PET-OMat-S (machine-learned potential) run on monoclinic Au3Sn6BiSb2 (space group C2/m) finished: formation energy = -0.1 eV per atom
PBEsol run on monoclinic Au3NbSeS2Te (space group Cm) finished: bulk modulus = 39 GPa
LC-ωPBE run on orthorhombic La2S2Te (space group Immm) finished: calculated smallest direct gap = 7.730 eV
r2SCAN run on Pt4AlGa3Ge4 (space group P-43m) finished: density = 10.27 g/cm³, mean distance to the nearest neighbour = 2.568 Å, lattice constant a = 5.957 Å, mean distance from Al to its 4 nearest neighbours = 2.545 Å, mean distance from Ga to its 4 nearest neighbours = 2.591 Å
HSE06 run on orthorhombic TaPt (space group Pmma), under uniaxial strain of +2% in the [001] direction finished: calculated band gap = 0.0 eV; vs expt.: unstrained TaPt (phase not stated): band gap = 0 eV (a metal, no gap)
TASK run on monoclinic ordered Ga0.25Al0.75N (space group Pm) finished: calculated band gap = 5.0 eV; vs expt.: Ga0.25Al0.75N (alloy, wurtzite, P63mc): band gap = 5.25 eV (film, 300 K, deep-UV photoluminescence)
r2SCAN run on tetragonal Ti2FeH2 (space group I4/mmm) finished: lowest optical phonon at the zone centre (negative if imaginary) = 195.5 cm⁻¹
r2SCAN run on rhombohedral Al2CO (space group R-3m) finished: formation energy = -1.5 eV per atom
HSE06 run on CdO (space group Fm-3m), -2.4% uniaxial strain along [001], other dimensions held (remark: without LO-TO splitting) finished: highest zone-center phonon = 317 cm⁻¹; vs expt.: unstrained CdO (rocksalt, Fm-3m): highest zone-centre phonon = 262 cm⁻¹ (infrared measurements)
HSE06 run on cubic ScHfAu2 (space group Fm-3m) (remark: doubtful: it includes the strain energy of another functional's geometry) finished: formation energy = -0.6 eV per atom
r²SCAN+D3(BJ) run on Ga6Se5S (space group P3m1) finished: formation energy = -0.7 eV per atom
r2SCAN run on B19 TiPd, under +1.12% shear between [001] and [100] finished: density of states within about 0.2 eV of the Fermi level = 1.049 states/eV per atom, mean Fermi velocity = 3.223 10⁵ m/s, energy relative to the unstrained cell = 0.171 meV/atom, shear stress = 0.363 GPa
PET-MAD-S 1.6 (machine-learned potential) run on orthorhombic InSn2 (space group Pnnm) finished: formation energy = 0.2 eV per atom
PBEsol run on trigonal NaLi2LaSb2 (space group P-3m1) finished: bulk modulus = 41 GPa
PBEsol run on hexagonal Ag2Zn4AlSi (space group P-6m2) finished: density of states within about 0.2 eV of the Fermi level = 0.299 states/eV per atom
HISS+SOC run on tetragonal HfNi5Al4 (space group P4/mmm) finished: volume = 12 Å³ per atom
HSE06 run on cubic HfZr3C (space group Pm-3m) finished: calculated band gap = 0.0 eV
PBEsol run on ZrTeH2 (space group R3m) finished: bulk modulus = 94 GPa
HSE06 run on ZrZn2Ga (space group Fm-3m) finished: density of states within about 0.2 eV of the Fermi level = 0.542 states/eV per atom, mean Fermi velocity = 6.767 10⁵ m/s
r2SCAN run on In4GaP3As2 (space group R3m), +3% uniaxial strain along [11-20] finished: calculated band gap = 0.2 eV
r2SCAN run on trigonal ordered Si0.5Ge0.5 (space group P-3m1), (0001) plane strained biaxially by +1.5%, remaining dimensions unchanged finished: energy relative to the unstrained cell = 6.249 meV/atom, mean in-plane stress, positive in tension = 3.151 GPa
r²SCAN+SOC run on tetragonal Zn2SnSiAs4 (space group I-42m), pressurized to 1.5 GPa finished: calculated band gap = 0.3 eV
PBEsol run on hexagonal RbAlPH (space group P6_3mc), under biaxial strain of +3% in the (0001) plane finished: energy relative to the unstrained cell = 12.30 meV/atom, mean in-plane stress, positive in tension = 2.967 GPa
r2SCAN run on cubic ordered Al0.75In0.25Sb (space group P-43m) finished: density = 4.606 g/cm³, mean distance to the nearest neighbour = 2.700 Å, lattice constant a = 6.267 Å, mean distance from In to its 4 nearest neighbours = 2.803 Å, mean distance from Al to its 4 nearest neighbours = 2.685 Å
r2SCAN run on monoclinic Ba2HgO2Cl2 (space group C2/m) finished: lowest optical phonon at the zone centre (negative if imaginary) = 71.45 cm⁻¹, mean electronic relative permittivity = 3.373, long-wavelength refractive index (mean over directions) = 1.837
HSE06 run on monoclinic LuTaS4 (space group C2/c), under uniaxial strain of +0.5% in the [001] direction finished: lattice constant a = 7.782 Å, lattice constant b = 13.37 Å, lattice constant c = 6.091 Å, density = 6.358 g/cm³, mean distance to the nearest neighbour = 2.423 Å, shortest distance from Lu to its first shell of neighbours = 2.682 Å
PET-OMat-S (machine-learned potential) run on monoclinic Hf2ZrIr6Pt3 (space group C2/m), under biaxial strain of -1.5% in the (001) plane finished: energy relative to the unstrained cell = 13.30 meV/atom, mean in-plane stress, positive in tension = -9.336 GPa
r²SCAN+rVV10 run on triclinic C6H4ClNO2 (space group P1), pressurized to 3 GPa finished: calculated smallest direct gap = 3.446 eV
OFR2 run on rhombohedral ordered In0.8Al0.2Sb (space group R3m) finished: formation energy = -0.2 eV per atom
PBEsol run on YRhPtPd (space group Pmmm), on the lattice of ScRhPtPd finished: phonon-limited resistivity at 300 K = 13 μΩ cm
PBEsol run on orthorhombic AuAs (space group Imma) finished: volume = 20 Å³ per atom
HSE06 run on tetragonal MoCuZn (space group P4mm) finished: bulk modulus = 157 GPa